Calculated properties

With PBEsol+D3, we obtain for rocksalt rubidium iodide a theoretical energy band gap of 3.95 eV. In experiments on it, the band gap is 6.1 eV (rocksalt).
With PBEsol, we obtain for an isolated sheet of iron(II) bromide (+1% in-plane biaxial strain) an electron work function of 5.16 eV.
Calculations on zirconium silicate [Cmmm] with PBE yield a m_h* (harmonic average over directions) of 1.746 m_e.
With PBEsol, we obtain for Sn2NCl [P-4m2] a ρ of 5.660 g/cc, a mean nearest-neighbour distance of 2.365 Å, a unit-cell edge length a of 3.334 Å, a cell length c of 7.573 Å and an average distance from the Sn site to its 2 nearest neighbors of 2.186 Å.
With PBEsol, we obtain for Tl2NiZrTe4 [I-42m] a DOS near E_F (about ±0.2 eV) of 0.893 states/eV per atom, a spin polarisation in the vicinity of the Fermi level of -16.78 % and a largest local magnetic moment (spin contribution) of 0.555 μB.
Calculations on NiCuAl [P3m1] with PBEsol yield a volume of 12.1 A^3/atom.
Calculations on TaMoS4 [P-6m2] with PBE+D3(BJ) yield a volume of 18.0 A^3/atom.
With PBE, we obtain for NaMn7O7F [P3m1] (-1.6% axial strain in the [0001] direction) (remark: not the ground state) a strain averaged over the two transverse directions of 0.566 %.
With LDA, we obtain for ordered Ga0.5Sc0.5N [P-4m2] a volume of 12.5 A^3/atom.
Calculations on rocksalt barium sulfide [Fm-3m] (-1% axial strain in the [110] direction) with PW91 yield a strain energy E_s of 0.598 meV/atom and a uniaxial normal stress (compression negative) of -0.554 GPa.
With rev-vdW-DF2, we obtain for an isolated sheet of GeSb2S4 (remark: doubtful) an ionisation energy of 6.19 eV.
Calculations on Nb3V3As2 [R32] with LDA yield a formation energy of -0.41 eV atom⁻¹.
Calculations on a sheet of SnBiSbS4 with HSE06@PBE yield a theoretical energy band gap of 1.01 eV.
Calculations on ScPb2NbO6 [Pmm2] (+1.6% uniaxial strain along [010]) with r2SCAN (remark: doubtful) yield a m_h* (harmonic average over directions) of 0.572 m_e.
Calculations on Pb7S6Se [C2/m] (+2% strain along [001], no Poisson relaxation) with r2SCAN yield a theoretical energy band gap of 0.64 eV.
With LDA, we obtain for MnPtSe2 [P-3m1] a formation energy of -0.10 eV atom⁻¹.
Calculations on LiTi3Se6 [P-3m1] with SCAN yield a DOS near E_F (about ±0.2 eV) of 0.391 states/eV per atom.
With LDA, we obtain for ZrSnO4 [Cmmm] a lowest zone-center optical phonon frequency (negative if imaginary) of 112.8 1/cm, an average ε_∞ of 4.666 and an orientationally averaged refractive index in the long-wavelength limit of 2.160.
Calculations on cadmium orthovanadate [Pmc21] with r2SCAN yield a magnetic moment per atom of 0.00 Bohr magnetons per atom.
With LDA, we obtain for Zn6SeTe5 [P3m1] a volume of 26.4 A^3/atom.
Calculations on Al3InGa2N6 [P3m1] with PBEsol yield a formation energy of -0.87 eV atom⁻¹.
With vdW-DF, we obtain for LiCAF [P-31c] a volume of 12.5 A^3/atom. Experiment gives it a volume of 11.57 Å³/atom (diffraction).
With r2SCAN, we obtain for ordered In0.75Al0.25P0.5As0.5 [Cm] (+2% biaxial strain parallel to (001)) a m_h* (harmonic average over directions) of 0.163 m_e.
Calculations on ZrSnS4 [P3m1] with HSE06@PBE yield a theoretical energy band gap of 1.85 eV.
With r2SCAN, we obtain for alpha-germanium telluride [R3m] a formation energy of -0.03 eV atom⁻¹. Experiment gives it a formation enthalpy of -7.8 kcal/mol, or -0.169 eV/atom (298 K).
With WC, we obtain for Ag3Cu4Al3 [P3m1] (remark: doubtful) a DOS near E_F (about ±0.2 eV) of 0.215 states/eV per atom.
Calculations on MgZnO2 [P3m1] (P3m1 order with 50% unlike pairs) with r2SCAN yield a volume of 11.8 A^3/atom.
Calculations on cesium silver indium chloride double perovskite (+4.5% biaxial strain parallel to (001)) with LDA yield a theoretical E_g (direct) of 0.950 eV.
Calculations on HfSiC2 [P3m1] with PBEsol yield a unit-cell edge length a of 3.296 Å, a cell length c of 16.50 Å, a ρ of 7.397 g/cc and a mean nearest-neighbour distance of 1.980 Å.
With PBE, we obtain for Ti2CS [P63/mmc] (at a pressure of 2 GPa) a DOS near E_F (about ±0.2 eV) of 0.263 states/eV per atom.
With r2SCAN, we obtain for HfZrVN3 [P3m1] (remark: doubtful) a volume of 10.8 A^3/atom.
With PBE, we obtain for ordered Si0.5Ge0.25Sn0.25 [Pmm2] a formation energy of 0.11 eV atom⁻¹.